First-principles data

| Crystal | Space group | System | experiment | Method | Result |
|---|---|---|---|---|---|
| rhombohedral YScB2N4 | No. 166 | - | - | an optimally tuned hybrid (PBE-based) | optimally tuned short-range exact-exchange fraction 26.2 %; Wannier spread Ω of the orbital used for tuning 1.60 Å² |
| cubic MgPd2Sn | No. 225 | - | - | r2SCAN | theoretical density 8.85 g/cc; E_hull (compound itself excluded from the hull) -19 meV/atom; cohesive energy 3.96 eV atom⁻¹; electronic DOS g(E_F) 0.33 per eV per atom |
| rhombohedral SrZnSbH | No. 166 | - | - | r2SCAN | atomic volume 24 Å³/atom |
| rhombohedral Rh3B2 | No. 167 | - | - | r2SCAN | net magnetization 0.0 μ_B/atom |
| tetragonal CuAlGeSiAs4 | No. 82 | - | - | DD-r2SCANH with spin-orbit coupling | computed band gap 1.1 eV |
| orthorhombic BiMnGeO5 | No. 55 | - | - | r2SCAN+U | formation enthalpy -1.8 eV atom⁻¹ |
| rhombohedral LiGaGeSi4As2 | No. 160 | - | - | HSE06 | computed minimum direct band gap 0.42 eV |
| LiAlSiS4 | I-4 | - | - | LDA | TD-DFT reflectivity R at λ = 58.4 nm 7.9 %; TD-DFT reflectivity R at λ = 30.4 nm 0.19 %; TDDFT absorption depth at 58.4 nm 23.0 nm; TDDFT absorption depth at 30.4 nm 389.9 nm |
| triclinic La9Sc7O24 | No. 2 | - | - | r2SCAN | ε(0) 38 |
| Co6Ni8CuGa | I4/mmm | - | - | phonons alone in PBEsol, with the spins held in order, at 300 K | phonon-limited electrical resistivity at 300 K 3.88 uOhm cm; phonon-limited electron mean free path at 300 K 38.8 nm |
| tetragonal ZnGa2Te4 (zinc gallium telluride) | No. 121 | (103) facet | - | r2SCAN | surface energy 0.3 J/m² |
| monoclinic CuMg4O5 | No. 5 | - | - | r2SCAN+U | shear modulus 104 GPa; Young's modulus 259 GPa |
| rutile chromium(IV) oxide | - | - | - | r2SCAN | CIELAB a* − b* 10 |
| FeTi6SbO16 | C2/m | - | - | r2SCAN+U | frequency of the softest optical mode at the Brillouin-zone center 69 cm-1 |
| orthorhombic LiIn3AlAs3Se2 | No. 44 | - | - | r2SCAN+rVV10 | theoretical density 4.86 g/cc; E_hull (compound itself excluded from the hull) 49 meV/atom |
| Ruddlesden-Popper Sr2MnO4 | - | - | bulk modulus 129 GPa (layered perovskite, quoted from earlier high-pressure experiment) | r2SCAN+U | incompressibility 138 GPa |
| orthorhombic MgZn2N2 | No. 51 | - | - | HSE06 | computed minimum direct band gap 0.91 eV; theoretical density 5.13 g/cc |
| rhombohedral ZrPt3 | No. 166 | (0001) facet | - | r2SCAN+rVV10 | surface energy 2.2 J/m² |
| monoclinic Cd3Ga2As2Se2S | No. 8 | - | - | ensemble Monte Carlo (on r2SCAN's valleys corrected by HSE06) | average electron velocity over the first 50 nm at 100 kV/cm 4.61 10⁷ cm/s; electron drift velocity under an applied field of 100 kV/cm 0.73 10⁷ cm/s |
| orthorhombic scandium(III) molybdate | - | - | - | an optimally tuned hybrid with spin-orbit coupling | computed band gap 6.2 eV |
| rhombohedral LuBiCl6 | No. 146 | - | - | r2SCAN | atomic volume 32 Å³/atom |
| cubic Sr15LaBi12Br4 | No. 229 | - | - | LDA | theoretical density 6.32 g/cc; E_hull (compound itself excluded from the hull) 124 meV/atom; electronic DOS g(E_F) 0.61 per eV per atom |
| trigonal CaAs2O6 | No. 162 | - | - | r2SCAN | computed minimum direct band gap 4.81 eV |
| monoclinic CsIn(TeO3)BrCl | No. 14 | - | - | HSE06 | computed minimum direct band gap 4.79 eV; computed E_g^SOC 4.71 eV; theoretical density 3.62 g/cc; E_hull (compound itself excluded from the hull) 71 meV/atom |
| Li3MgPd2H12 | P-4m2 | - | - | r2SCAN | incompressibility 42 GPa |
| hexagonal CsYO2 | No. 194 | - | - | HSE06 | computed minimum direct band gap 4.52 eV |
| orthorhombic Ga4As2S3 | No. 36 | - | - | r2SCAN+rVV10 | incompressibility 46 GPa |
| trigonal SnO (tin(II) oxide) | No. 159 | - | - | r2SCAN+rVV10 | shear modulus 24 GPa; Young's modulus 62 GPa |
| tetragonal ScHfAu4 | No. 123 | - | - | r2SCAN | atomic volume 18 Å³/atom |
| hexagonal Ba5La3Zn3TaO15 | No. 186 | - | - | r2SCAN | formation enthalpy -2.9 eV atom⁻¹ |
| Cs3Sc(BO3)2 | P21 | - | - | r2SCAN | net magnetization 0.0 μ_B/atom |
| CaHgSiS4 | Ama2 | - | - | r2SCAN+rVV10 | atomic volume 22 Å³/atom |